Q: What does GGA-PBEsol give for Pb₃Na (space group P4/mmm, tetragonal) ((110) in-plane biaxial strain of -0.75%)?
A: The volume is 28.4 Å³/atom.
In experiments on unstrained Pb3Na (Pm-3m), the volume is 28.93 Å³/atom (diffraction).

Task: estimate the PET-OMAD-S (machine-learned potential) result for Zn₂Cd₃S₃Se₂ (space group Cm, monoclinic).
Answer: volume 23.6 Å³/atom

Q: What does r2SCAN meta-GGA give for niobium stannide (space group Pm3̄m, cubic) ((111) in-plane biaxial strain of -0.5%)?
A: The volume is 18.6 Å³/atom.
As measured, unstrained Nb3Sn (Pm-3n) has a volume of 18.64 Å³/atom (diffraction).

Q: What does PET-OMat-S (machine-learned potential) give for AuCuSn2 (space group Pmma)?
A: The volume is 21.8 Å³/atom.

Task: estimate the GGA-PBEsol result for Pb3Ti2SnO9 (space group Pm).
Answer: volume 12.9 Å³/atom

Task: estimate the SevenNet-l3i5+D3(BJ) (machine-learned potential) result for Ga₂SeS (space group P6₃mc, hexagonal) (uniaxial [11̄00] strain of +1%).
Answer: volume 23.2 Å³/atom

Task: estimate the PBEsol+D3 result for β-Si3N4 (space group P63/m).
Answer: volume 10.5 Å³/atom
When Si3N4 (P63/m) is measured, the volume is 10.39 Å³/atom (150 K, diffraction).

Task: estimate the GGA-PBE result for ZrHf₃Si₄S₄ (space group I4mm, tetragonal) ((100) in-plane biaxial strain of -0.8%).
Answer: volume 16.7 Å³/atom

Q: What does DFT-LDA give for NbRuB (space group P-62m)?
A: The volume is 11.9 Å³/atom.

Task: estimate the PBE+U result for Co2Ni9ZnO16 (space group P-4m2).
Answer: volume 10.2 Å³/atom

Q: What does GGA-PBE give for Cr₂Sr₃Ge₂ (space group Pbcm, orthorhombic)?
A: The volume is 27.8 Å³/atom.

Task: estimate the DFT-LDA result for GaCuCl₂Br₂ (space group Cm, monoclinic).
Answer: volume 21.7 Å³/atom

Q: What does EAM (force field) give for Fe5Mo3 (space group Im-3m) (+1.2% biaxial strain in the (111) plane)?
A: The volume is 13.3 Å³/atom.

Task: estimate the EAM (force field) result for PdAu (space group I4/mmm).
Answer: volume 15.8 Å³/atom

Task: estimate the GGA-PBE result for GaIn₂As₃ (space group P6₃mc, hexagonal).
Answer: volume 27.7 Å³/atom

Task: estimate the GFN1-xTB (tight binding) result for PtMoSe4 (space group P2/m) (remark: doubtful: it relaxed to a cell whose proportions differ from the given one's by over 8%).
Answer: volume 20.2 Å³/atom

Task: estimate the PBE+D3(BJ) result for caesium hexafluorobromate (space group R3̄, rhombohedral) (uniaxial [0001] strain of -0.75%).
Answer: volume 18.4 Å³/atom
Measurements on unstrained CsBrF6 (R-3) find a volume of 17.48 Å³/atom (diffraction).

Task: estimate the GGA-PBEsol result for CuInRb₂Cl₆ (space group Fm3̄m, cubic).
Answer: volume 25.0 Å³/atom

Q: What does MACE-MPA-0 (machine-learned potential) give for Sn₂FeNiSm (space group I4̄m2, tetragonal) (pressurized to 2 GPa)?
A: The volume is 20.1 Å³/atom.

Task: estimate the MACE-MPA-0 (machine-learned potential) result for In₄B₂As₃Sb₃ (space group C2, monoclinic).
Answer: volume 26.0 Å³/atom

Q: What does PET-OMat-S (machine-learned potential) give for TlAuNBi (space group R3m, rhombohedral) (pressurized to 3 GPa)?
A: The volume is 22.9 Å³/atom.

Task: estimate the GGA-PBE result for MoHfO₅ (space group I4mm, tetragonal).
Answer: volume 19.3 Å³/atom

Q: What does optB88-vdW give for silver aluminum oxide (space group I4mm, tetragonal) (pressurized to 8 GPa)?
A: The volume is 13.2 Å³/atom.
Experimentally, AgAlO2 (P63/mmc) at ambient pressure has a volume of 11.09 Å³/atom (diffraction).

Task: estimate the PBE+D3(BJ) result for AgO₄I (space group I4̄2m, tetragonal) ((001) in-plane biaxial strain of +1%).
Answer: volume 16.2 Å³/atom
Experimentally, unstrained AgO4I (I41/a) has a volume of 14.51 Å³/atom (diffraction).

Task: estimate the SevenNet-0+D3(BJ) (machine-learned potential) result for WAlGaO₆ (space group P4̄2₁m, tetragonal) ((001) in-plane biaxial strain of -1%).
Answer: volume 10.1 Å³/atom

Task: estimate the GGA-PBEsol result for WTaO₄ (space group P4̄2₁m, tetragonal).
Answer: volume 11.4 Å³/atom

Q: What does PET-OMAD-S+D3(BJ) (machine-learned potential) give for hafnium(IV) iodide (space group P2/c, monoclinic)?
A: The volume is 35.4 Å³/atom.
In the lab, HfI4 (C2/c) shows a volume of 40.23 Å³/atom (diffraction).

Q: What does MACE-MPA-0 (machine-learned potential) give for Li2Ni3SbO8 (space group R-3m) (+4.5% biaxial strain in the (0001) plane)?
A: The volume is 11.1 Å³/atom.

Q: What does PET-OMAD-S (machine-learned potential) give for YScGaN3 (space group P3m1)?
A: The volume is 11.6 Å³/atom.

Q: What does GGA-PBEsol give for SnPtAlLi (space group F4̄3m, cubic)?
A: The volume is 16.0 Å³/atom.

Task: estimate the GGA-PBEsol result for cubic La2O3 (space group Ia-3).
Answer: volume 17.9 Å³/atom
In the lab, La2O3 (Ia-3) shows a volume of 18.62 Å³/atom (diffraction).

Task: estimate the DFT-LDA result for zinc(II) selenide (space group P6₄22, hexagonal).
Answer: volume 19.7 Å³/atom
Experimentally, ZnSe (F-43m) has a volume of 22.55 Å³/atom (diffraction).